* rock-salt YSb (Fm-3m): MACE-MPA-0 (machine-learned potential) speed of sound (longitudinal, polycrystalline) 4.261 km s⁻¹, aggregate shear-wave velocity VS 2.467 km s⁻¹, Debye characteristic temperature from elastic data 262.2 K
* In3GaSe4, sheet, +4% biaxial strain in its plane: HSE06@PBE calculated minimum direct band gap 1.755 eV
* TiTaSi4 (Pm): DFT (PBE) (remark: doubtful: it includes the strain energy of another functional's geometry) energy measured from that of the P21/m ordering with an unlike-pair fraction of 67% -0.037 meV per atom
* InAlN2 (P4/mmm): HSEsol calculated energy gap 2.42 eV; vs measured: Al0.5In0.5N (alloy, wurtzite, P63mc): optical gap 2.56 eV (film, sputtered on sapphire, degenerate n-type 10^20-10^21 cm-3, Burstein-Moss shifted)
* ScInN2 (R-3m), -4.5% [0001] uniaxial strain: optB88-vdW (remark: without LO-TO splitting) highest phonon wavenumber at q = 0 (without LO–TO splitting) 581 cm-1
* Cs2SnBr3I3 (Fmm2), +2.4% biaxial strain in the (100) plane: DFT (PBE) average volume per atom 45.4 Å3/atom
* FeI3O9 (P6_3): PBE+U heat of formation -0.98 eV per atom
* InGaSb2 (P3m1): r2SCAN meta-GGA heat of formation -0.20 eV per atom
* MoTaC2 (P-3m1): DFT (PBEsol) electronic DOS in a window of about ±0.2 eV centered on the Fermi energy 0.567 states/eV per atom, ⟨vF⟩ 3.918 10⁵ m/s, directionally averaged bare plasma frequency 4.965 eV, free-carrier plasma energy in the ab plane 5.041 eV, intraband plasma energy for polarisation parallel to the c axis 4.810 eV, orientation-averaged ρλ product 8.936 10⁻¹⁶ Ω m²
* Al8As7P (Pmm2): DFT (PBEsol) min. optical phonon freq. at Γ (imag. as negative) 69.77 cm-1, mean electronic dielectric constant ε∞ 9.428, orientationally averaged refractive index in the long-wavelength limit 3.071
* Pd2Si (P6_3/mmc), pressure: 10 GPa: DFT (PBE) average volume per atom 13.7 Å3/atom; vs measured: Pd2Si (P-62m) at ambient pressure: volume 13.94 Å³/atom (diffraction)
* Mg2SSe (P-4m2): PBE0@PBE calculated energy gap 4.49 eV
* rock-salt NaI, pressure: 4 GPa: r2SCAN meta-GGA calculated minimum direct band gap 5.043 eV; vs measured: NaI (Fm-3m) at ambient pressure: band gap 5.96 eV (from Wannier series limit, n=1 and 2 lines, optical exciton series)
* Ga2Al2NSb3 (Pm): DFT (PBE) average volume per atom 25.0 Å3/atom
* AlSn (P-6m2): r2SCAN meta-GGA average volume per atom 24.7 Å3/atom
* PtMn (P4/mmm), biaxially strained by +0.5% in the (110) plane: DFT (PBEsol) (remark: not the ground state) average volume per atom 14.5 Å3/atom; vs measured: unstrained PtMn (P4/mmm): volume 14.66 Å³/atom (diffraction)